Calculated properties

Crystal	Symmetry	observed	Theory	Result
ZnTa2O6	P312	-	r2SCAN+rVV10	mass density 8.74 g cm⁻³; energy above the convex hull of competing phases 54 meV per atom; crystal binding energy relative to isolated atoms 6.72 eV atom⁻¹
Mg2NbN3	C2/c	-	HSE06 hybrid DFT	computed lowest direct bandgap 3.08 eV; mass density 4.17 g cm⁻³
Li4Sr	I4/mmm	-	r2SCAN meta-GGA	mass density 1.33 g cm⁻³; energy above the convex hull of competing phases 44 meV per atom; crystal binding energy relative to isolated atoms 1.58 eV atom⁻¹; total density of states (TDOS) at EF 0.57 per eV per atom
K3TcO2F3	P4/mmm, tetragonal	-	r2SCAN meta-GGA	net magnetization 0.00 μB/atom
RbBe2PS	Amm2, orthorhombic	-	r2SCAN meta-GGA	net magnetization 0.00 μB/atom
orthorhombic iron(II) disulfide	-	-	HSE06 hybrid DFT	computed lowest direct bandgap 2.92 eV
Rb2FeO(PO4)	Cc, monoclinic	-	r2SCAN+U	average volume per atom 18.1 Å3/atom
CsCoO2	Pna2_1, orthorhombic	-	r2SCAN+U	net magnetization 0.00 μB/atom
VCoP	Pnma, orthorhombic	-	DFT (PBE)	bulk elastic modulus 229 GPa
tetragonal tungsten disilicide	-	shear modulus = 204 GPa, Young's modulus = 468 GPa	DFT (PBE)	G 189.6 GPa; Young's modulus (Y) 441 GPa
cubic perovskite lead metagermanate	-	-	HSE06 hybrid DFT	heat of formation -1.29 eV atom⁻¹
LiTaIrGa	F-43m, cubic	-	DFT (PBE)	average volume per atom 14.6 Å3/atom
Tl3NbO4	Imm2, orthorhombic	-	HSE06 hybrid DFT	average volume per atom 22.6 Å3/atom
YHfTaO6	Cc, monoclinic	-	r2SCAN meta-GGA	mass density 8.14 g cm⁻³; energy above the convex hull of competing phases 43 meV per atom; crystal binding energy relative to isolated atoms 7.54 eV atom⁻¹
AuCu3-type GdSn3	-	-	r2SCAN meta-GGA	net magnetization 0.00 μB/atom
Cs2FeTiO4	C2, monoclinic	-	r2SCAN+U	average volume per atom 22.6 Å3/atom
Pb2Pd(SeO3)2Cl2	P21/c	band gap = 1.96 eV (powder, diffuse reflectance absorption edge)	r2SCAN meta-GGA	computed band gap 1.85 eV
CaSc3O5	C2/m, monoclinic	-	DFT (PBE)	average volume per atom 12.0 Å3/atom
CdMnV2O6	C2/m	-	r2SCAN+U	average volume per atom 15.4 Å3/atom
Ti4H5	I4_1/amd, tetragonal	-	r2SCAN meta-GGA	mass density 4.03 g cm⁻³; crystal binding energy relative to isolated atoms 3.83 eV atom⁻¹; total density of states (TDOS) at EF 0.55 per eV per atom
Sc3Ni3As2S	P-62m, hexagonal	-	DFT (PBE)	net magnetization 0.00 μB/atom
UO2	Immm	UO2 (cubic, Fm-3m): formation enthalpy = -1085 kJ/mol (298 K)	r2SCAN meta-GGA	heat of formation -3.67 eV atom⁻¹
cubic strontium disilicide	-	-	r2SCAN+rVV10	net magnetization 0.00 μB/atom
YSc4Si3	P-31m	-	DFT (PBE)	average volume per atom 20.9 Å3/atom
Pd2Sn3Sb	P-4m2, tetragonal	-	r2SCAN meta-GGA	average volume per atom 23.1 Å3/atom
cubic perovskite EuNbO3	-	-	r2SCAN meta-GGA	largest atom-resolved magnetic moment 6.84 μB; spontaneous magnetization 1.23 T; magnitude of the spin polarization at the Fermi level 11 %; ferromagnetic stabilization energy relative to the lowest competing magnetic order 2 meV per magnetic atom
Ti2TaO6Br	Cmcm, orthorhombic	-	r2SCAN+rVV10	heat of formation -3.02 eV atom⁻¹
Cs3NaPb8O18	P2/m	-	r2SCAN+rVV10	average volume per atom 19.5 Å3/atom
Cs8I7	Fm-3m, cubic	-	r2SCAN meta-GGA	mass density 3.44 g cm⁻³; energy above the convex hull of competing phases 17 meV per atom; crystal binding energy relative to isolated atoms 2.59 eV atom⁻¹
TlBiSn2S6	Pmn2_1, orthorhombic	-	r2SCAN+rVV10	average volume per atom 23.3 Å3/atom
K2ZnP2	Cmc2_1, orthorhombic	-	r2SCAN meta-GGA	average volume per atom 25.2 Å3/atom
CaMgAgAu	F-43m, cubic	-	r2SCAN meta-GGA	mass density 7.28 g cm⁻³; energy above the convex hull of competing phases 67 meV per atom; crystal binding energy relative to isolated atoms 2.99 eV atom⁻¹; total density of states (TDOS) at EF 0.42 per eV per atom